compound & symmetry & case & functional & remark & result & experimental value \\
\hline
copper dialuminide & #139 & - & DFT-PBEsol & - & D(E) averaged from about 0.2 eV below to about 0.2 eV above E$_F$ 0.340 states/eV per atom; mean Fermi velocity ⟨v$_F$⟩ 11.53 10⁵ m/s; Voigt–Reuss–Hill shear modulus 20.45 GPa; polycrystalline Young's modulus (Hill) 57.58 GPa; elastic tensor component C$_{11}$ 170.8 GPa; elastic tensor component C$_{12}$ 84.85 GPa & CuAl2 (I4/mcm): shear modulus = 41.4 GPa (4.2 K, ultrasonic pulse-echo); CuAl2 (body-centred tetragonal, I4/mcm): Young's modulus = 105 GPa \\
Hf$_2$Nb$_2$CrN$_5$ & #139 & -1.2% isotropic strain within the (001) plane & DFT-PBEsol & - & D(E) averaged from about 0.2 eV below to about 0.2 eV above E$_F$ 0.414 states/eV per atom; spin polarisation of the electronic states near the Fermi level 15.88 %; maximum local spin moment 2.446 μB; E(ε) − E(0) 6.138 meV atom⁻¹; half-trace of the in-plane stress tensor (compression negative) -7.804 GPa & - \\
MnCoPdNi & #25 & under biaxial strain of -3% in the (001) plane, other dimensions fixed & DFT (LDA) & - & D(E) averaged from about 0.2 eV below to about 0.2 eV above E$_F$ 1.719 states/eV per atom; mean Fermi velocity ⟨v$_F$⟩ 1.760 10⁵ m/s; spin polarisation of the electronic states near the Fermi level 3.24 %; maximum local spin moment 1.141 μB & - \\
ordered TiNb$_{0.5}$Ta$_{0.5}$Si$_2$ & #47 & +1.6% isotropic strain within the (010) plane & DFT-PBEsol & - & D(E) averaged from about 0.2 eV below to about 0.2 eV above E$_F$ 0.556 states/eV per atom & - \\
Hf3S3Te2Se & P31m & +1% uniaxial strain along [11-20] & rev-vdW-DF2 & doubtful & D(E) averaged from about 0.2 eV below to about 0.2 eV above E$_F$ 0.075 states/eV per atom & - \\
ordered NbAs$_{0.5}$P$_{0.5}$ & #44 & under biaxial strain of +2% in the (001) plane, other dimensions fixed & TPSS & doubtful & D(E) averaged from about 0.2 eV below to about 0.2 eV above E$_F$ 0.186 states/eV per atom & - \\
TiTa$_2$Nb$_2$Ru$_5$ & #123 & under biaxial strain of +3% in the (001) plane, other dimensions fixed & DFT-r2SCAN & - & D(E) averaged from about 0.2 eV below to about 0.2 eV above E$_F$ 0.930 states/eV per atom; E(ε) − E(0) 44.38 meV atom⁻¹; half-trace of the in-plane stress tensor (compression negative) 14.58 GPa & - \\
InBP$_2$ & #156 & - & DFT (LDA) & - & D(E) averaged from about 0.2 eV below to about 0.2 eV above E$_F$ 0.143 states/eV per atom & - \\
Pb$_2$TiRuO$_6$ & #123 & - & DFT-PBE & doubtful & D(E) averaged from about 0.2 eV below to about 0.2 eV above E$_F$ 0.406 states/eV per atom; spin polarisation of the electronic states near the Fermi level 8.73 %; maximum local spin moment 0.182 μB & - \\
RuGa & #221 & cell parameters taken from RuSi & WC & - & D(E) averaged from about 0.2 eV below to about 0.2 eV above E$_F$ 0.790 states/eV per atom; mean Fermi velocity ⟨v$_F$⟩ 5.241 10⁵ m/s & - \\
VMo2S6 & - & sheet, on the lattice of VSn2S6 & revPBE & - & D(E) averaged from about 0.2 eV below to about 0.2 eV above E$_F$ 0.613 states/eV per atom; spin polarisation of the electronic states near the Fermi level 33.49 %; maximum local spin moment 1.211 μB & - \\
MnMoGe2 & P21 & -2% biaxial strain in the (001) plane & DFT-PBE & - & D(E) averaged from about 0.2 eV below to about 0.2 eV above E$_F$ 0.591 states/eV per atom; spin polarisation of the electronic states near the Fermi level 3.68 %; maximum local spin moment 2.517 μB; E(ε) − E(0) 11.83 meV atom⁻¹; half-trace of the in-plane stress tensor (compression negative) -6.454 GPa & - \\
CoAg$_2$Cu & #25 & - & DFT-PBEsol & - & D(E) averaged from about 0.2 eV below to about 0.2 eV above E$_F$ 0.952 states/eV per atom; mean Fermi velocity ⟨v$_F$⟩ 2.707 10⁵ m/s; spin polarisation of the electronic states near the Fermi level -67.93 %; maximum local spin moment 1.624 μB & - \\
Hf4AlSiC2 & Pm & at 20 GPa & DFT (LDA) & - & D(E) averaged from about 0.2 eV below to about 0.2 eV above E$_F$ 0.258 states/eV per atom & - \\
Ti$_2$NbN$_3$ & #164 & under uniaxial strain of +0.75% in the [0001] direction & LDA (VWN) & - & D(E) averaged from about 0.2 eV below to about 0.2 eV above E$_F$ 0.451 states/eV per atom & - \\
TiTaGe$_2$Si$_2$ & #22 & - & DFT-PBE & - & D(E) averaged from about 0.2 eV below to about 0.2 eV above E$_F$ 0.288 states/eV per atom & - \\